Simulation summary

We ran r2SCAN meta-GGA on NiInSn (Ima2) and found that its V/N is 18.5 Å³ per atom.

When GaN (gallium nitride) (R3m) (at 2.5 GPa) is calculated with MACE-MPA-0 (machine-learned potential), the V/N is 11.5 Å³ per atom. In the lab, GaN (P63mc) at ambient pressure shows a volume of 11.52 Å³/atom (diffraction).

When MgPd5 (Cmmm) (+2.4% biaxial strain in the (001) plane) is calculated with rMS-RPBEl, the V/N is 15.2 Å³ per atom.

We ran HSE06 hybrid DFT on Zr3Sn (P63/mmc) and found that its V/N is 22.2 Å³ per atom. Measurements on Zr3Sn (Pm-3n) find a volume of 22.31 Å³/atom (diffraction).

We ran PET-OMat-S (machine-learned potential) on ordered Hf0.5Zr0.5Mn2 (F-43m) (+1% uniaxial strain along [110]) and found that its V/N is 14.3 Å³ per atom.

We ran DFT-LDA on Ca2Pd3Sn2 (R3m) and found that its V/N is 20.1 Å³ per atom.

We ran r2SCAN meta-GGA on Cu3SbS4 (P-43m) (-1.2% uniaxial strain along [111]) and found that its V/N is 19.3 Å³ per atom. Experimentally, unstrained Cu3SbS4 (I-42m) has a volume of 19.49 Å³/atom (diffraction).

When TaNbSiC3 (P3m1) is calculated with GGA-PBEsol, the V/N is 12.7 Å³ per atom.

When AuSn (P21/m) is calculated with r2SCAN+rVV10, the V/N is 21.6 Å³ per atom. Experiment gives AuSn (P63/mmc) a volume of 22.35 Å³/atom (diffraction).

When ScTiIr2 (Cmmm) is calculated with MACE-MPA-0 (machine-learned potential) (remark: doubtful: it relaxed to a cell whose proportions differ from the given one's by over 8%), the V/N is 15.9 Å³ per atom.

When HfZr3Cl8 (R3m) is calculated with rVV10, the V/N is 21.7 Å³ per atom.

When 2H-indium arsenide (+1.6% uniaxial strain along [0001]) is calculated with GGA-PBEsol, the V/N is 28.4 Å³ per atom. Experimentally, unstrained InAs (F-43m) has a volume of 27.79 Å³/atom (diffraction).

We ran HSE06 hybrid DFT on Ti6InBi (P-6m2) and found that its V/N is 18.0 Å³ per atom.

We ran PET-OMat-S (machine-learned potential) on LiNbO3-type lithium tantalate (-3% uniaxial strain along [0001]) and found that its V/N is 10.7 Å³ per atom. Experimentally, unstrained LiTaO3 (R3c) has a volume of 10.56 Å³/atom (diffraction).

We ran r2SCAN meta-GGA on In6NP4As (R3) (-1% biaxial strain in the (0001) plane) and found that its V/N is 23.7 Å³ per atom.

When VIr2Rh (P4/mmm) (+2% biaxial strain in the (110) plane) is calculated with BEEF-vdW, the V/N is 14.5 Å³ per atom.

When NaCdIrH6 (F-43m) (at 2.5 GPa) is calculated with PET-OMat-S (machine-learned potential), the V/N is 9.2 Å³ per atom.

We ran r2SCAN meta-GGA on SnCdSeTe (P4mm) and found that its V/N is 28.3 Å³ per atom.

When NbNiSn (F-43m) (at 1.5 GPa) is calculated with r2SCAN meta-GGA, the V/N is 17.6 Å³ per atom.

When NbO (niobium monoxide) (P-6m2) is calculated with GGA-PBEsol, the V/N is 10.9 Å³ per atom. Measurements on NbO (Pm-3m) find a volume of 12.44 Å³/atom (diffraction).

When Sr2Sb2O2S3 (C2/m) (-1.2% biaxial strain in the (001) plane) is calculated with r2SCAN+rVV10, the V/N is 21.2 Å³ per atom.

When Ti2W2Co2CuPt (Fmmm) is calculated with vdW-DF3-opt2, the V/N is 13.6 Å³ per atom.

When In2SeBr2Cl2 (Fmmm) is calculated with MACE-MPA-0 (machine-learned potential), the V/N is 34.4 Å³ per atom.

We ran rVV10 on AlGaSnI6 (R3) (-0.5% uniaxial strain along [1-100]) and found that its V/N is 40.4 Å³ per atom.